| Crystal | Symmetry | Case | Method | Result | observed |
|---|---|---|---|---|---|
| diindium tritelluride | Cmc2<sub>1</sub> | -0.5% (001) biaxial strain | HSE06+D3 | calculated VBM–CBM gap 0.79 eV | unstrained In2Te3 (F-43m): band gap = 1.0 eV (298 K) |
| CaPb<sub>3</sub>Ge<sub>2</sub>O<sub>8</sub> | C2 | - | r²SCAN+SOC | volume per atom 15.3 Å³ per atom | - |
| MnTe | F-43m | - | MACE-MPA-0 (machine-learned potential) | volume per atom 33.1 Å³ per atom | MnTe (P63/mmc): volume = 25.08 Å³/atom (diffraction) |
| Mg<sub>2</sub>Cd<sub>2</sub>ZnSe<sub>5</sub> | R3m | - | MACE-MPA-0 (machine-learned potential) | volume per atom 21.7 Å³ per atom | - |
| VPt | P4/mmm | - | HSE06 | N(E) within ~0.2 eV of E<sub>F</sub> 0.424 states/eV per atom; mean Fermi speed 6.930 10⁵ m/s; polycrystalline shear modulus in the Voigt-Reuss-Hill approximation 159.9 GPa; aggregate Young's modulus Y (VRH) 402.1 GPa; C11 632.6 GPa; C12 71.91 GPa | - |
| X2-yttrium monosilicate | C2/c | - | r2SCAN | CBM effective mass 0.59 m0 | - |
| Ir<sub>4</sub>NiCu<sub>5</sub> | P3m1 | - | vdW-DF-C09 | total magnetic moment per atom 0.08 μ_B/atom | - |
| B2 WMo | Pm-3m | - | SevenNet-0 (machine-learned potential) | volume per atom 16.1 Å³ per atom | - |
| MoSe3 | Cmcm | - | r²SCAN+rVV10 | volume per atom 24.2 Å³ per atom | - |
| BaBi | P-6m2 | - | r2SCAN | mass per unit volume 6.243 g/cm3; average distance from each atom to its closest neighbor 3.400 Å; unit cell dimension a 5.530 Å; c-axis length 6.955 Å; mean first-shell distance at the Bi site 3.162 Å | - |
| AlB<sub>4</sub>P<sub>4</sub>Sb | Imm2 | - | PBEsol | volume per atom 14.3 Å³ per atom | - |
| TiGeO<sub>4</sub> | I-4 | with the lattice vectors of SiGeO<sub>4</sub> | SCAN0 | calculated VBM–CBM gap 7.32 eV | - |